DFT results

Hf2WSn3 (space group R-3m) by PET-OMAD-S (machine-learned potential) => volume 20.7 Å^3/atom
YLaNi4Ga2 (space group P-6m2) by DFT-PBEsol => volume 16.8 Å^3/atom
InFeF6 (space group P-1), -1% uniaxial strain along [11-20] by r²SCAN+rVV10 => volume 12.8 Å^3/atom
Rb3RhH6 (space group Fm-3m), -0.8% uniaxial strain along [110] by MACE-MPA-0 (machine-learned potential) => volume 16.0 Å^3/atom
Zn6MgS6Se (space group R3m) by DFT-HSE06 => volume 20.8 Å^3/atom
NaIrSe2 (space group R-3m) by DFT-PBEsol => volume 20.3 Å^3/atom
lanthanum indate (LaInO3) (space group P63/mmc) by DFT-r2SCAN => volume 15.7 Å^3/atom [expt.: LaInO3 (Pnma): volume = 13.97 Å³/atom (295 K, diffraction)]
Rb4HgSb2 (space group R-3m) by DFT-PBEsol => volume 47.9 Å^3/atom
BaAl2Se4 (space group Cccm) by DFT-r2SCAN => volume 29.3 Å^3/atom
Cu2HgBrCl2I (space group P1) by DFT-r2SCAN => volume 27.5 Å^3/atom
LaAlPAs (space group Cm) by PET-OMat-S (machine-learned potential) => volume 26.3 Å^3/atom
Hg3Zn5S7Se (space group P3m1) by r²SCAN+SOC => volume 22.2 Å^3/atom
KNaPb2Br6 (space group R3), +2.4% uniaxial strain along [1-100] by DFT-PBEsol => volume 35.3 Å^3/atom
ordered Sn0.5Ge0.1Si0.4 (space group Imm2) by DFT-HSE06 => volume 27.3 Å^3/atom
L12 Pt3Ni (space group Pm-3m) by MEAM (force field) => volume 14.1 Å^3/atom
BaWS4 (space group I41/a) by DFT-PBEsol => volume 27.5 Å^3/atom
In3GaAlAs5 (space group Cm) by DFT (LDA) => volume 25.3 Å^3/atom
TaGaAs (space group P4/nmm) by DFT-r2SCAN => volume 16.9 Å^3/atom
Cd2SeS (space group Cmmm) by DFT-PBEsol => volume 27.8 Å^3/atom
CaAuZn2Pb (space group I4mm) by DFT-HSE06 => volume 22.7 Å^3/atom
Na3Au2I (space group P4/mmm) by vdW-DF3-opt1 => volume 24.4 Å^3/atom
Cs3RbCu2P2 (space group Pm) by DFT-r2SCAN => volume 32.2 Å^3/atom
CsKCd2SPo2 (space group Cm), +1.2% biaxial strain in the (001) plane by r²SCANh => volume 37.8 Å^3/atom
In4Al2P3Sb3 (space group P3m1), +0.8% uniaxial strain along [11-20] by DFT-r2SCAN => volume 28.5 Å^3/atom
Y6AlGaSe4 (space group C2/m) by DFT-HSE06 => volume 24.7 Å^3/atom
ZnPbAs2 (space group R3m) by DFT-PBEsol => volume 26.1 Å^3/atom
Ta2VB4 (space group Immm) by DFT-HSE06 => volume 9.7 Å^3/atom
LiAuAt2 (space group P3m1) by DFT-HSE06 => volume 36.8 Å^3/atom
Mg2SeTe (space group R-3m) by DFT-r2SCAN => volume 23.3 Å^3/atom
CaMgSeS (space group Amm2) by TM => volume 23.5 Å^3/atom
AgCuAl2 (space group P63mc) by DFT-PBEsol => volume 15.1 Å^3/atom
BeHg2Zn2Te5 (space group R3m) by DFT-PBEsol => volume 29.3 Å^3/atom